Simulation summary

SrZn2N2 (P2/m), -1.6% [100] uniaxial strain by LAK → calculated electronic band gap 0.00 eV [experimental value: unstrained SrZn2N2 (P-3m1): band gap = 1.6 eV (powder)]
K2CuBiCl6 (Fm-3m) by HSE06 → calculated electronic band gap 2.05 eV
In2Ga2Al3P7 (I-4m2), -1% [001] uniaxial strain by LDA → calculated electronic band gap 1.44 eV
LuPtSn (P-62m), (0001) in-plane biaxial strain of +3% by SCAN → calculated electronic band gap 0.00 eV
HfWNb2O8 (Pmmm) by PBE → calculated electronic band gap 0.00 eV
CoPt2Ni2Si4 (P3m1) by PBE → calculated electronic band gap 0.00 eV
InGaAsSb (Pmm2), (001) in-plane biaxial strain of +2.4% by PBE+D3 → calculated electronic band gap 0.00 eV
KCu3O2 (R-3m) by HSE06 → calculated electronic band gap 3.04 eV
LaAgO2 (R-3m), pressure: 10 GPa by PBE → calculated electronic band gap 2.92 eV
monoclinic Cd3TeO6, (001) in-plane biaxial strain of +2%, no out-of-plane cell relaxation by HSE06@PBE → calculated electronic band gap 1.93 eV
Mn2GaAlIn2 (P4mm) by r²SCAN (remark: not the ground state) → calculated electronic band gap 0.00 eV
rock-salt AlP (Fm-3m) by HSE06 → calculated electronic band gap 0.00 eV [experimental value: AlP (phase not stated): band gap = 2.45 eV (approximate)]
CoNiGeSi (P21), (010) in-plane biaxial strain of -1% by r²SCAN+rVV10 → calculated electronic band gap 0.00 eV
SnSiO4 (P2), uniaxial ε_[010] = -4.5%, ε_⊥ = 0 by PBE → calculated electronic band gap 2.21 eV
AlB2N3 (C2/m), pressure: 1 GPa by HSE06@PBE → calculated electronic band gap 4.44 eV
ZrTi2SnTe8 (C2/m) by LDA → calculated electronic band gap 0.00 eV
In2AlP2As (P3m1) by HSE06 → calculated electronic band gap 1.41 eV
delta′-Ti2N, (001) in-plane biaxial strain of +3%, no out-of-plane cell relaxation by PBEsol → calculated electronic band gap 0.00 eV
Cr2O3 (R-3c) by LDA (remark: doubtful) → calculated electronic band gap 0.76 eV [experimental value: band gap = 3.3 eV (mostly optical)]
In2Ga4P5As (Cm), uniaxial ε_[100] = -3.6%, ε_⊥ = 0 by HSE06@PBE → calculated electronic band gap 1.49 eV
Ge8SSe7 (Pm) by HSE06@PBE → calculated electronic band gap 1.21 eV
In2Ga2SbAs3 (Pm) by r²SCAN → calculated electronic band gap 0.17 eV
Hg2Cd3S4Se (R3m) by HSE06 → calculated electronic band gap 0.81 eV
MgZnO2 (P3m1) by rSCAN → calculated electronic band gap 1.98 eV [experimental value: Mg0.5Zn0.5O (alloy): band gap = 4.5 eV (film, metastable solid solution)]